Calculated properties

Bi₂SrO₆ (space group P3̄1m, #162), geometry optimized with r2SCAN by r2SCAN with independent particles and HSE06's gap, where absorption reaches 1 per μm (remark: by direct transitions alone, 0.25 eV above the indirect gap) -> theoretical optical (excitonic) gap 3.02 eV [expt.: optical gap 2.0 eV (diffuse reflectance)]
skutterudite CoAs₃, geometry optimized with r2SCAN by r2SCAN with independent particles and HSE06's gap, where absorption reaches 1 per μm -> theoretical optical (excitonic) gap 0.71 eV [expt.: band gap 0.18 eV (skutterudite, polycrystal, hot-pressed, resistivity)]
ZnS₂ (space group Pa3̄, #205), geometry optimized with r2SCAN by G0W0 and the Wannier-Mott model, for the lowest exciton, which may be dark or indirect (remark: estimated for the indirect exciton, with the direct one at 3.03 eV, and with the binding by the Wannier–Mott model) -> theoretical optical (excitonic) gap 2.64 eV [expt.: band gap 2.7 eV]
Gd2CuO4 (space group I4/mmm), on the r2SCAN structure by r2SCAN with independent particles and HSE06's gap, where absorption reaches 1 per μm (remark: by direct transitions alone, 0.83 eV above the indirect gap) -> theoretical optical (excitonic) gap 3.31 eV [expt.: band gap 1.41 eV (powder, diffuse reflectance)]